FeSi-type RuSi (P213), +2% biaxial strain in the (001) plane by DFT-HSE06 (remark: doubtful: the step to a band edge, which was taken from another method's bands, may not hold here) -> theoretical minimum direct band gap 0.605 eV [lab value: unstrained RuSi (P213): band gap = 0.26 eV (electrical transport)]
CrTi$_2$TaC$_4$ (chromium titanium tantalum carbide) (Cmmm, no. 65), +1% strain applied along the [001] axis by DFT-PBE -> lattice constant a 6.065 Å, cell length b 8.621 Å, unit cell dimension c 3.104 Å, crystal density 7.710 g/cm³, ⟨d$_{NN}$⟩ 2.142 Å, minimum first-shell coordination distance d$_{min}$ of Cr 2.123 Å
quartz-type gallium phosphate by DFT (LDA) -> electron effective mass m* 0.49 mₑ
Zn$_3$S$_2$Se (Cm, no. 8) by DFT-PBEsol -> theoretical minimum direct band gap 1.658 eV
AlNO4 (P3121), +4.5% shear strain between [0001] and [1-100] by DFT-r2SCAN -> ΔE vs. the undeformed cell 2.996 meV/atom, σ$_{shear}$ 2.135 GPa
Ca4FeTaO8 (Cmmm), on the lattice of Sr4FeTaO8 by PBE+U -> highest spin moment of any atom 4.140 μB
SnPtSe$_4$ (tin platinum selenide) (C2/m, no. 12) by optB88-vdW -> formation energy from the elements -0.3 eV/atom
Co$_3$NiGe$_4$ (cobalt nickel germanide) (R3, no. 146), -0.8% (0001) biaxial strain by DFT (LDA) (remark: doubtful: the k-mesh, or the interpolation on it, may be too coarse) -> density of states within about 0.2 eV of the Fermi energy 0.424 states/eV per atom
KMgSb (potassium magnesium antimonide) (P4/nmm, no. 129), fixed KMgBi cell by PET-OMat-S (machine-learned potential) -> isotropic shear modulus μ (Hill approximation) 12.25 GPa, Hill Young's modulus E$_H$ 29.15 GPa, elastic stiffness constant C$_{11}$ 41.21 GPa, elastic stiffness constant C$_{12}$ 5.90 GPa, elastic stiffness constant C$_{13}$ 8.10 GPa, elastic stiffness constant C$_{33}$ 20.45 GPa
Pb$_4$SnSe$_5$ (lead tin selenide) (I4/mmm, no. 139), +1.2% (001) biaxial strain by DFT-PBEsol -> strain perpendicular to the (001) plane -0.211 %
hexagonal tungsten carbide (P-6m2, no. 187) by DFT-PBE -> lattice constant a 2.924 Å, unit cell dimension c 2.851 Å, crystal density 15.41 g/cm³, ⟨d$_{NN}$⟩ 2.209 Å, minimum first-shell coordination distance d$_{min}$ of W 2.209 Å, first-shell W bond distance (max.) 2.209 Å [lab value: a = 2.9, c = 2.83 Å (hexagonal), density = 15.8 g/cm³ (hexagonal, X-ray density)]
SnSi$_2$O$_6$ (C2, no. 5), -2.4% (001) biaxial strain by GW (G0W0 from PBE) -> theoretical E$_g$ 5.9 eV